First-principles data

formula	space group	case	theory	atomic volume [A^3/atom]	expt.
VF5	Cc, monoclinic	1 GPa	HSE06+D3(BJ)	13.8	VF5 (Pnma) at ambient pressure: volume = 14.16 Å³/atom (diffraction)
In2AlBN4	I-4	+2% uniaxial strain along [110]	PET-OMat-S (machine-learned potential)	11.5	-